Calculated properties

r2SCAN run on PtPdAl (Pnma) finished: lattice constant a = 5.408 Å, lattice constant b = 4.071 Å, lattice constant c = 7.877 Å
HSE06 run on La2FeAlO6 (#12), Cd incorporated on the Fe sublattice (Cd_{Fe}), 1-in-4 replacement (remark: not the ground state) finished: lattice constant a = 9.561 Å, lattice constant b = 5.453 Å, lattice constant c = 5.518 Å, mean distance from the doped site to its 6 nearest neighbours = 2.193 Å, change in volume per atom = 2.608 %
rVV10 run on FeC6N6H8O2 (C2/m), F substituting for O, 1 in 4 finished: lattice constant a = 12.16 Å, lattice constant b = 7.389 Å, lattice constant c = 6.473 Å, mean distance from the doped site to its nearest neighbour = 1.458 Å, change in volume per atom = 0.677 %
PBEsol run on FePd3 (#139) finished: lattice constant a = 3.834 Å, lattice constant c = 7.618 Å
rVV10 run on Sn5Te6 (#12) finished: lattice constant a = 7.697 Å, lattice constant b = 4.442 Å, lattice constant c = 21.90 Å
r2SCAN run on SrMg5 (#123), K incorporated on the Sr sublattice (K_{Sr}), 1-in-9 replacement finished: lattice constant a = 3.591 Å, lattice constant c = 12.44 Å, mean distance from the doped site to its 12 nearest neighbours = 3.631 Å, change in volume per atom = 0.274 %
r2SCAN run on ScTaO4 (Pnc2) finished: lattice constant a = 5.158 Å, lattice constant b = 4.789 Å, lattice constant c = 5.698 Å, density = 6.841 g/cm³, mean distance to the nearest neighbour = 1.954 Å, mean distance from Ta to its 6 nearest neighbours = 2.010 Å
PBEsol run on Nb3Ir (Pm-3n) finished: lattice constant a = 5.112 Å [experiment: a = 5.135 Å (experimental value quoted from ICSD 640833)]
r2SCAN run on Ba4As (Pm-3m), Ge substituting for As, 12.5% Ge (remark: doubtful: differences from other cells or methods may come from unequal k-meshes, smearings or other settings) finished: lattice constant a = 6.567 Å, change in volume per atom = 0.141 %
r2SCAN run on Co2In3 (#164), Zn incorporated on the Co sublattice (Zn_{Co}), 1-in-12 replacement (remark: doubtful: the cells may differ in a second way, such as a distortion that only some of them made, so their differences needn't come from the stated change) finished: lattice constant a = 4.428 Å, lattice constant c = 5.364 Å, mean distance from the doped site to its 11 nearest neighbours = 2.802 Å, change in volume per atom = 2.178 %
r2SCAN run on Ba6Ga5N (#167), Cd incorporated on the Ga sublattice (Cd_{Ga}) (4-fold site), 1-in-10 replacement finished: lattice constant a = 7.966 Å, lattice constant c = 42.08 Å, mean distance from the doped site to its 4 nearest neighbours = 2.853 Å, change in volume per atom = 1.643 %
r2SCAN run on In2Al5P4Sb3 (#8), Sn incorporated on the In sublattice (Sn_{In}) (next to 4 P), Sn doping level: 16.7% finished: lattice constant a = 13.88 Å, lattice constant b = 4.156 Å, lattice constant c = 12.47 Å, mean distance from the doped site to its 4 nearest neighbours = 2.677 Å, change in volume per atom = 0.524 %
r2SCAN run on CrB-type YSi, Ca incorporated on the Y sublattice (Ca_{Y}), 1-in-16 replacement finished: lattice constant a = 4.296 Å, lattice constant b = 10.57 Å, lattice constant c = 3.841 Å, mean distance from the doped site to its 7 nearest neighbours = 3.045 Å, change in volume per atom = 0.398 %
PBEsol run on Y2Pt3NiGe4 (#21), Gd incorporated on the Y sublattice (Gd_{Y}), 1-in-6 replacement (remark: doubtful: the k-mesh, or the interpolation on it, may be too coarse) finished: lattice constant a = 5.865 Å, lattice constant b = 5.880 Å, lattice constant c = 10.23 Å
r2SCAN run on Ba6RhPd2Au (#146), Pt incorporated on the Rh sublattice (Pt_{Rh}), 1-in-4 replacement finished: lattice constant a = 7.925 Å, lattice constant c = 21.77 Å, mean distance from the doped site to its 7 nearest neighbours = 3.215 Å, change in volume per atom = 0.892 %
r2SCAN run on InAlN2 (#8) finished: lattice constant a = 10.74 Å, lattice constant b = 6.635 Å, lattice constant c = 7.859 Å
r2SCAN run on Y3Sc4N7 (#71) finished: lattice constant a = 3.307 Å, lattice constant b = 4.693 Å, lattice constant c = 23.19 Å
r²SCAN+rVV10 run on HfSe3 (#11), Pb incorporated on the Se sublattice (Pb_{Se}) (site 2 of 3), 1-in-24 replacement finished: lattice constant a = 5.308 Å, lattice constant b = 3.717 Å, lattice constant c = 9.806 Å, mean distance from the doped site to its nearest neighbour = 2.793 Å, change in volume per atom = 0.804 %
r²SCAN+D3(BJ) run on WCl3Br (#12) finished: lattice constant a = 12.14 Å, lattice constant b = 6.605 Å, lattice constant c = 8.040 Å, β of the conventional cell = 130.4 °
r2SCAN run on rhombohedral BiFeO3 (#161), Nb incorporated on the Bi sublattice (Nb_{Bi}), 1-in-8 replacement finished: lattice constant a = 5.547 Å, lattice constant c = 13.95 Å, mean distance from the doped site to its 6 nearest neighbours = 2.041 Å, change in volume per atom = -0.507 %
r2SCAN run on chalcopyrite AgInSe2 (I-42d), V substituting for In, 1 in 8 finished: lattice constant a = 6.129 Å, lattice constant c = 11.79 Å, mean distance from the doped site to its 4 nearest neighbours = 2.444 Å, change in volume per atom = -1.466 %
PBEsol run on CdHfF6, (001) thin film, ca. 8 Å thick finished: lattice constant a = 5.960 Å, mean distance to the nearest neighbour = 2.016 Å, height between the outermost atoms = 8.447 Å
r2SCAN run on Ru3AuAl4 (Pmmm) finished: lattice constant a = 3.088 Å, lattice constant b = 4.200 Å, lattice constant c = 8.474 Å
r2SCAN run on VCr2Pt8 (Immm) finished: lattice constant a = 3.855 Å, lattice constant b = 7.607 Å, lattice constant c = 11.55 Å, density = 16.82 g/cm³, mean distance to the nearest neighbour = 2.648 Å, shortest distance between two atoms = 2.601 Å
r2SCAN run on Ge9Si7 (#160), C incorporated on the Ge sublattice (C_{Ge}) (site 6 of 9), 1-in-27 replacement finished: lattice constant a = 3.899 Å, lattice constant c = 76.43 Å, mean distance from the doped site to its 4 nearest neighbours = 2.043 Å, change in volume per atom = -2.612 %
r2SCAN run on GeSi2N4 (#11) finished: lattice constant a = 7.727 Å, lattice constant b = 2.960 Å, lattice constant c = 7.762 Å
r2SCAN run on TiTa2NbMo4 (#166) finished: lattice constant a = 4.533 Å, lattice constant c = 22.14 Å, density = 11.21 g/cm³, mean distance to the nearest neighbour = 2.755 Å, shortest distance between two atoms = 2.740 Å
HSE06 run on 2H-YCuO2 (P63/mmc), Zn substituting for Cu, 1 in 8 finished: lattice constant a = 3.521 Å, lattice constant c = 11.50 Å, mean distance from the doped site to its 2 nearest neighbours = 1.929 Å, change in volume per atom = 0.709 %
r2SCAN run on In8PAs3Sb4 (Pmm2) finished: lattice constant a = 4.469 Å, lattice constant b = 4.470 Å, lattice constant c = 25.13 Å
r2SCAN run on Ba2MgAg3Sn4 (#21), Bi incorporated on the Sn sublattice (Bi_{Sn}) (site 1 of 3), 1-in-12 replacement finished: lattice constant a = 6.749 Å, lattice constant b = 6.778 Å, lattice constant c = 12.05 Å, mean distance from the doped site to its 4 nearest neighbours = 2.977 Å, change in volume per atom = 0.937 %
r2SCAN run on Ga2Al2As3Sb (#8) finished: lattice constant a = 7.091 Å, lattice constant b = 4.097 Å, lattice constant c = 26.87 Å
HSE06 run on Rb2SnSb2 (C2/c), Si substituting for Sb, 1 in 12 finished: lattice constant a = 10.82 Å, lattice constant b = 14.93 Å, lattice constant c = 7.476 Å, mean distance from the doped site to its 2 nearest neighbours = 2.659 Å, change in volume per atom = -0.875 %